Computed values

According to optB86b-vdW, Pd2NiIn4 in R-3m, no. 166 (remark: doubtful: it includes the strain energy of another functional's geometry) has a formation energy of -0.23 eV/atom.

At the optB88-vdW level, lanthanum oxybromide in P4/nmm, no. 129 (remark: doubtful: it includes the strain energy of another functional's geometry) shows a formation energy of -3.43 eV/atom.

At the HSE06 level, Ti2CN4 in P-3m1, no. 164 (remark: doubtful) shows a formation energy of -0.92 eV/atom.

At the LDA level, ordered SrSn2Te2.5S0.5 in C2/m, no. 12 shows a formation energy of -0.79 eV/atom.

According to MS2, W3Rh in Fm-3m, no. 225 has a formation energy of 0.26 eV/atom.

In the lab, TiS2 (P-3m1) shows a formation enthalpy of -407 kJ/mol (powder, thermochemical tables of Kubaschewski et al.). According to HSE06, cubic TiS2 in Fd-3m (remark: doubtful: it includes the strain energy of another functional's geometry) has a formation energy of -1.42 eV/atom.

At the HSE06 level, Cd5HgSSe5 in R3 shows a formation energy of -0.69 eV/atom.

According to PBEsol, AlPbO3 in P-31m has a formation energy of -1.90 eV/atom.

According to PET-MAD-S 1.6+D3(BJ) (machine-learned potential), CaBiF5 in C2/c, no. 15 has a formation energy of -3.30 eV/atom.

At the PBEsol level, Ti2Ni3 in C2/m, no. 12 shows a formation energy of -0.39 eV/atom.

When CaC2 (I4/mmm) is measured, the formation enthalpy is -62.7 kJ/mol (298 K). According to r2SCAN+rVV10, calcium carbide in P42/mnm, no. 136 has a formation energy of -0.13 eV/atom.

At the PET-MAD-S 1.6+D3(BJ) (machine-learned potential) level, Ag2CdSnTe4 in I-42m, no. 121 shows a formation energy of -0.24 eV/atom.

At the PBEsol level, In5N2PAs2 in Imm2 shows a formation energy of 0.01 eV/atom.

At the PBEsol level, Sr2CoIrIn4 in Amm2 shows a formation energy of -0.29 eV/atom.

According to r2SCAN+SOC, Ag2CdGeTe2Se2 in C2, no. 5 (remark: doubtful: it includes the strain energy of another functional's geometry) has a formation energy of -0.28 eV/atom.

According to rev-vdW-DF2, Mn3PtN in P-4m2, no. 115 (remark: doubtful: it includes the strain energy of another functional's geometry) has a formation energy of -0.43 eV/atom.

According to HSE06, CaFe2O4-type strontium yttrium oxide has a formation energy of -3.46 eV/atom.

According to AM05, AuPd4In in P3m1, no. 156 has a formation energy of -0.08 eV/atom.

At the HSE06 level, ZnInGa in P4/nmm, no. 129 shows a formation energy of 0.06 eV/atom.

At the PBEsol level, CsRb2Bi in Fm-3m, no. 225 shows a formation energy of -0.37 eV/atom.

According to r2SCAN+SOC, TaPd in P4/nmm, no. 129 has a formation energy of -0.38 eV/atom.

According to optPBE-vdW, Ni2SnPbO6 in R3 has a formation energy of -1.15 eV/atom.

According to PBEsol, SrAgO2 in P4/mmm has a formation energy of -1.55 eV/atom.

According to r2SCAN, HfMn4Zn in F-43m, no. 216 (remark: doubtful: a missing or small moment may come from starting with too little spin, or none) has a formation energy of 0.22 eV/atom.

At the r2SCAN level, strontium lutetium oxide in Cmcm, no. 63 shows a formation energy of -3.61 eV/atom.

At the LDA level, In2Ga2SbAs3 in R3m shows a formation energy of -0.21 eV/atom.

According to BEEF-vdW, Ga5AlN4Sb2 in P3m1 has a formation energy of -0.26 eV/atom.

According to PBEsol, Ta2CuAl5 in P4/mmm, no. 123 has a formation energy of -0.20 eV/atom.

At the r2SCAN level, Ta2NbW5 in P-4m2, no. 115 shows a formation energy of -0.08 eV/atom.

At the HSE06 level, Rb2AuCuTe2 in P-6m2, no. 187 (remark: doubtful: it includes the strain energy of another functional's geometry) shows a formation energy of -0.74 eV/atom.

At the optB88-vdW level, Hg4Zn3Se2Te5 in R3m, no. 160 (remark: doubtful: it includes the strain energy of another functional's geometry) shows a formation energy of -0.23 eV/atom.

According to PBEsol, ordered Ge0.5Sn0.5Te0.25S0.25Se0.5 in Cm, no. 8 has a formation energy of -0.28 eV/atom.